DFT results

DFT (PBE) predicts that cubic Pd2Si (space group Fm-3m, cubic) has a DOS within ~0.2 eV of E_F of 0.414 states/eV per atom and an avg. Fermi velocity v_F of 7.198 10⁵ m/s.

WC predicts that α-Mg (at 1 gigapascals) (remark: doubtful) has a DOS within ~0.2 eV of E_F of 0.367 states/eV per atom.

DFT (PBEsol) predicts that B2 RuAl (+1.6% (001) biaxial strain) has a DOS within ~0.2 eV of E_F of 0.801 states/eV per atom, an avg. Fermi velocity v_F of 5.502 10⁵ m/s, a directionally averaged bare plasma frequency of 7.782 eV, a ħω_p,ab of 7.766 eV, a Drude ħω_p (c-axis component) of 7.814 eV and an orientation-averaged ρλ product of 5.585 10⁻¹⁶ Ω m².

r2SCAN meta-GGA predicts that trigonal CaSn2Sb2 (space group P-3m1, trigonal) has a DOS within ~0.2 eV of E_F of 0.511 states/eV per atom.

DFT-LDA gives fluorite-type PtGa2 (space group Fm-3m, cubic) (constrained to the AuGa2 lattice) a DOS within ~0.2 eV of E_F of 0.453 states/eV per atom and an avg. Fermi velocity v_F of 9.006 10⁵ m/s.

LAK gives PbHg2 (space group P6/mmm) (on the lattice of NaHg2) a DOS within ~0.2 eV of E_F of 0.345 states/eV per atom and an avg. Fermi velocity v_F of 10.75 10⁵ m/s.

DFT (PBEsol) gives Ga-I (applied [010]–[001] shear of +1.8%) a DOS within ~0.2 eV of E_F of 0.217 states/eV per atom, an avg. Fermi velocity v_F of 7.817 10⁵ m/s, a directionally averaged bare plasma frequency of 6.175 eV, an orientation-averaged ρλ product of 15.98 10⁻¹⁶ Ω m², an E_strain of 0.806 meV/atom and a shear stress component of 0.725 GPa.

r2SCAN meta-GGA predicts that MoP (space group P-6m2) has a DOS within ~0.2 eV of E_F of 0.372 states/eV per atom, an avg. Fermi velocity v_F of 6.395 10⁵ m/s, a directionally averaged bare plasma frequency of 5.502 eV, a ħω_p,ab of 5.183 eV, a Drude ħω_p (c-axis component) of 6.090 eV and an orientation-averaged ρλ product of 11.45 10⁻¹⁶ Ω m².

revPBE predicts that delta′-NbN (space group P63/mmc) (+2.4% biaxial strain in the (0001) plane, other dimensions held) has a DOS within ~0.2 eV of E_F of 0.227 states/eV per atom and an avg. Fermi velocity v_F of 4.642 10⁵ m/s.

r2SCAN meta-GGA predicts that D022 TiAl3 has a DOS within ~0.2 eV of E_F of 0.407 states/eV per atom, an avg. Fermi velocity v_F of 4.972 10⁵ m/s, a directionally averaged bare plasma frequency of 4.407 eV, a ħω_p,ab of 4.536 eV, a Drude ħω_p (c-axis component) of 4.137 eV and an orientation-averaged ρλ product of 14.30 10⁻¹⁶ Ω m².

DFT (PBEsol) predicts that tetragonal TaZrC2 (space group P-4m2, tetragonal) has a DOS within ~0.2 eV of E_F of 0.351 states/eV per atom, an avg. Fermi velocity v_F of 5.666 10⁵ m/s, a directionally averaged bare plasma frequency of 4.590 eV, a ħω_p,ab of 4.638 eV, a Drude ħω_p (c-axis component) of 4.492 eV and an orientation-averaged ρλ product of 13.88 10⁻¹⁶ Ω m².

PW91 predicts that TiPdSi (space group P4/nmm) has a DOS within ~0.2 eV of E_F of 0.732 states/eV per atom.

r2SCAN meta-GGA gives hexagonal TaMo3N4 (space group P-6m2, hexagonal) a DOS within ~0.2 eV of E_F of 0.320 states/eV per atom.

DFT (PBEsol) gives rocksalt LaS (space group Fm-3m, cubic) a DOS within ~0.2 eV of E_F of 0.558 states/eV per atom, an avg. Fermi velocity v_F of 7.068 10⁵ m/s, a G_H of 43.45 GPa, a Hill-averaged Young's modulus of 112.3 GPa, a C11 of 221.1 GPa and a C12 of 24.61 GPa.

DFT (PBEsol) predicts that TiTa2NbN4 (space group I-4m2) (on the lattice of TiTa2NbC4) has a DOS within ~0.2 eV of E_F of 0.473 states/eV per atom.

DFT-LDA predicts that monoclinic TiMo3 (space group P2/m, monoclinic) has a DOS within ~0.2 eV of E_F of 0.760 states/eV per atom and an avg. Fermi velocity v_F of 4.888 10⁵ m/s.

r2SCAN meta-GGA predicts that Heusler ScPd2Al (space group Fm-3m, cubic) (constrained to the ScPd2Ga lattice) has a DOS within ~0.2 eV of E_F of 0.446 states/eV per atom and an avg. Fermi velocity v_F of 6.733 10⁵ m/s.

DFT (PBE) gives rutile-type RuO2 (+1% [110] uniaxial strain, lateral dimensions fixed) a DOS within ~0.2 eV of E_F of 0.613 states/eV per atom, an E_strain of 1.408 meV/atom and a stress along the uniaxial loading direction (positive for tension) of 4.673 GPa.

DFT (PBE) gives WMoGe4 (space group P4/mmm) a DOS within ~0.2 eV of E_F of 0.290 states/eV per atom.

DFT (PBE) predicts that AlB2-type TiB2 (-3% (0001) biaxial strain) has a DOS within ~0.2 eV of E_F of 0.118 states/eV per atom.

r2SCAN meta-GGA predicts that Mo3Ag (space group Pm-3m) has a DOS within ~0.2 eV of E_F of 0.549 states/eV per atom, an avg. Fermi velocity v_F of 6.883 10⁵ m/s, a G_H of 93.59 GPa, a Hill-averaged Young's modulus of 248.0 GPa, a C11 of 290.3 GPa and a C12 of 208.4 GPa.

As measured, Au (Fm-3m) has a shear modulus of 27 GPa (polycrystal, pure, annealed), a Young's modulus of 80 GPa, a C11 of 186 GPa (fcc) and a C12 of 162.98 GPa (single crystal, 296.5 K). DFT-LDA predicts that Au (space group Fm-3m) has a DOS within ~0.2 eV of E_F of 0.279 states/eV per atom, an avg. Fermi velocity v_F of 13.49 10⁵ m/s, a G_H of 25.88 GPa, a Hill-averaged Young's modulus of 74.39 GPa, a C11 of 216.6 GPa and a C12 of 188.2 GPa.

DFT (PBE) gives trigonal Pt2Al3 (space group P-3m1, trigonal) a DOS within ~0.2 eV of E_F of 0.173 states/eV per atom.

RPBE predicts that fluorite-type NbH2 (space group Fm-3m) (-1.2% uniaxial strain along [001]) has a DOS within ~0.2 eV of E_F of 0.325 states/eV per atom, an avg. Fermi velocity v_F of 5.491 10⁵ m/s, a directionally averaged bare plasma frequency of 6.053 eV, a ħω_p,ab of 6.114 eV, a Drude ħω_p (c-axis component) of 5.928 eV and an orientation-averaged ρλ product of 7.959 10⁻¹⁶ Ω m².

r2SCAN meta-GGA predicts that L12 LuAl3 has a DOS within ~0.2 eV of E_F of 0.285 states/eV per atom, a G_H of 75.02 GPa, a Hill-averaged Young's modulus of 175.5 GPa, a C11 of 184.6 GPa, a C12 of 40.39 GPa and a C44 of 77.04 GPa.

BLYP+SOC gives trigonal TaWC (space group P3m1, trigonal) (constrained to the TaNbC lattice) a DOS within ~0.2 eV of E_F of 0.402 states/eV per atom and an avg. Fermi velocity v_F of 5.674 10⁵ m/s.

DFT (PBEsol) predicts that rocksalt TiC has a DOS within ~0.2 eV of E_F of 0.150 states/eV per atom, a directionally averaged bare plasma frequency of 3.585 eV and an orientation-averaged ρλ product of 23.58 10⁻¹⁶ Ω m².

r2SCAN meta-GGA gives tetragonal VTaNb2C4 (space group I-4m2, tetragonal) a DOS within ~0.2 eV of E_F of 0.431 states/eV per atom, a G_H of 215.9 GPa, a Hill-averaged Young's modulus of 527.6 GPa, a C11 of 677.2 GPa, a C12 of 136.9 GPa and a C13 of 136.6 GPa.

In experiments on Ir (Fm-3m), the product of resistivity and mean free path is 3.8 10⁻¹⁶ Ω m² (film, 295 K, by Fuchs' model, Fuchs-Sondheimer fit of resistivity against thickness). optB86b-vdW predicts that fcc Ir (space group Fm-3m, cubic) (-3% (001) biaxial strain) has a DOS within ~0.2 eV of E_F of 0.906 states/eV per atom, an avg. Fermi velocity v_F of 8.005 10⁵ m/s, a directionally averaged bare plasma frequency of 10.89 eV, a ħω_p,ab of 10.74 eV, a Drude ħω_p (c-axis component) of 11.19 eV and an orientation-averaged ρλ product of 3.594 10⁻¹⁶ Ω m².

DFT (PBEsol) gives In3Sb2As (space group P3m1) (remark: doubtful) a DOS within ~0.2 eV of E_F of 0.039 states/eV per atom.

rev-vdW-DF2 gives cubic AgCd (space group Pm-3m, cubic) (+1.2% uniaxial deformation along [111]) a DOS within ~0.2 eV of E_F of 0.250 states/eV per atom and an avg. Fermi velocity v_F of 15.65 10⁵ m/s.

r2SCAN meta-GGA predicts that tetragonal TaMo2 (space group I4/mmm, tetragonal) (constrained to the TaNi2 lattice) has a DOS within ~0.2 eV of E_F of 0.557 states/eV per atom, an avg. Fermi velocity v_F of 7.786 10⁵ m/s, a directionally averaged bare plasma frequency of 9.644 eV, a ħω_p,ab of 9.593 eV, a Drude ħω_p (c-axis component) of 9.745 eV and an orientation-averaged ρλ product of 5.185 10⁻¹⁶ Ω m².